## Cs4I3Cl [Im-3m]
HSE06 results
calculated band gap: 5.04 eV

## AlBNP [P3m1], +1% uniaxial strain along [11-20], other dimensions held
PBE results
CBM effective mass: 0.27 m₀

## 3R-CuAlO2, 2 GPa
PET-OMAD-S (machine-learned potential) results
remark: without LO-TO splitting
highest phonon wavenumber at q = 0 (without LO–TO splitting): 756 cm-1
experiment: CuAlO2 (delafossite, R-3m) at ambient pressure: highest zone-centre phonon = 767 cm⁻¹ (powder, Raman spectroscopy)

## tetragonal Na2Au [#140]
optB88-vdW results
formation energy from the elements: -0.32 eV atom⁻¹

## SnSi3 [P-4m2], -0.75% biaxial strain in the (001) plane
r2SCAN results
relative change in the (001) interplanar spacing: 0.574 %

## AlB2N2P [I-4m2]
PBEsol results
atomic volume: 9.3 Å3/atom

## rhombohedral CaCdC2O6 [#148]
LDA results
atomic volume: 11.3 Å3/atom

## rhombohedral NaNCSe [#160]
PBE0 results
calculated band gap: 4.89 eV

## cubic CaTl3 [#221]
PBEsol results
density: 10.11 g cm⁻³
average nearest-neighbor distance: 3.361 Å
a-axis length: 4.753 Å
average Tl-site bond length (12 nearest neighbors): 3.361 Å
experiment: a = 4.8 Å (cP4)

## InAl2NAs2 [I-4m2]
HSE06 results
calculated Eg^dir: 0.415 eV

## Ca2Bi [I4/mmm]
PBEsol results
formation energy from the elements: -0.80 eV atom⁻¹

## tetragonal RhAgCu2 [#123]
PBEsol results
formation energy from the elements: 0.12 eV atom⁻¹

## tetragonal BGaP2 [#115]
PBEsol results
lowest Γ-point phonon frequency excluding acoustic modes (imaginary reported as negative): 161.9 cm-1
Tr(κL)/3 at room temperature: 78.54 W m-1 K-1
phonon thermal conductivity κph in the plane normal to c at room temperature: 87.75 W m-1 K-1
lattice thermal conductivity κL along c at room temperature: 60.12 W m-1 K-1
average lattice thermal conductivity of the isotopically pure crystal at room temperature: 85.94 W m-1 K-1

## cubic MoAu [#221]
PBE results
atomic volume: 17.0 Å3/atom

## rhombohedral RbSe3Cl [#160]
PBEsol results
remark: without LO-TO splitting
highest phonon wavenumber at q = 0 (without LO–TO splitting): 294 cm-1

## 2H-Ag, 4.5 GPa
PBE+rVV10L results
atomic volume: 16.7 Å3/atom
experiment: Ag (P63/mmc) at ambient pressure: volume = 17.81 Å³/atom (diffraction)

## hexagonal VB2, applied [0001]–[11-20] shear of +6.75%
PBE results
electronic DOS in a window of about ±0.2 eV centered on the Fermi energy: 0.395 states/eV per atom
mean carrier speed at the Fermi energy: 4.968 10⁵ m/s
ħω_p (directional average): 6.106 eV
mean ρ0 × λ over crystal directions: 7.152 10⁻¹⁶ Ω m²

## trigonal Ti4Al2CN [#164]
r2SCAN results
formation energy from the elements: -1.06 eV atom⁻¹

## rhombohedral TlBiSe2 [#166]
PBEsol results
remark: without LO-TO splitting
highest phonon wavenumber at q = 0 (without LO–TO splitting): 144 cm-1

## NbGe3 [I4/mmm]
PET-OMat-S (machine-learned potential) results
remark: doubtful: the cell is unstable against strain in DFT
c11: 72.75 GPa
c12: 149.2 GPa
c13: 59.98 GPa
c33: 142.5 GPa
c44: -25.95 GPa

## rhombohedral CaCN2 [#166]
PBEsol results
c13: 56.79 GPa
c33: 212.6 GPa
c44: 6.67 GPa
ν_VRH: 0.380

## wurtzite ZnS, initially wurtzite
PBEsol results
density: 4.203 g cm⁻³
average nearest-neighbor distance: 2.320 Å
a-axis length: 3.783 Å
lattice constant c: 6.211 Å
minimum Zn–neighbor distance d_min: 2.320 Å
experiment: density = 4.09 g/cm³ (wurtzite 2H, X-ray density), a = 3.82, c = 6.25 Å (wurtzite)

## monoclinic YIn2Cu3O6 [#12]
PBEsol results
average distance d_avg from Y to the 6 nearest atoms: 2.267 Å
average distance d_avg from In to the 6 nearest atoms: 2.193 Å

## pyrite-type OsS2
PET-OMAD-S (machine-learned potential) results
atomic volume: 14.6 Å3/atom
experiment: volume = 14.79 Å³/atom (diffraction)